Calculated properties

Compound; Symmetry; System; Method; Result; observed
Nd2CuSn6; Cmmm; (111) surface; r2SCAN meta-GGA; surface energy 0.83 J/m2; -
CsSbI4; No. 15; -; r2SCAN+rVV10; bulk modulus 12 GPa; -
InHf4C3; No. 194; -; r2SCAN meta-GGA; "surface energy of the lowest termination of the easiest face at the C-rich limit 0.90 J/m²; work function of the lowest termination of the easiest face at the C-rich limit 4.20 eV"; -
Magnéli phase V6O11; -; -; r2SCAN+rVV10; formation energy -2.72 eV/atom; formation enthalpy -4099 kJ/mol (powder, 298.15 K, combustion calorimetry)
Ga8Cu3Pd; No. 221; -; r2SCAN meta-GGA; calculated band gap 0.00 eV; -
Ca3CuNi4(SO4)8; P-1; -; r2SCAN+U; bulk modulus 70 GPa; -
Ti3N2; No. 12; -; r2SCAN meta-GGA; formation energy -1.66 eV/atom; -
Ag2SiSe2S; No. 36; -; the study of doping limits (r2SCAN, against HSE06's band edges); n-type doping limit below the conduction-band bottom 0.78 eV; -
Ni7PdSi8; P-1; (1-10) surface, no spin; r2SCAN meta-GGA; work function 4.50 eV; -
cubic perovskite strontium metagermanate; -; start: r²SCAN; G0W0@r2SCAN; "least direct gap by G0W0 from r2SCAN 3.48 eV; excess of the least direct gap over the band gap by G0W0 from r2SCAN 0.74 eV"; smallest direct gap 3.5 eV (cubic perovskite)
InBiO2; No. 194; -; r2SCAN+rVV10; magnetic moment 0.00 μB/atom; -
PtRh2; No. 62; -; r2SCAN meta-GGA; bulk modulus 281 GPa; Rh0.66Pt0.33 (fcc solid solution, Fm-3m): bulk modulus 259 GPa (300 K, synchrotron XRD in diamond anvil cell)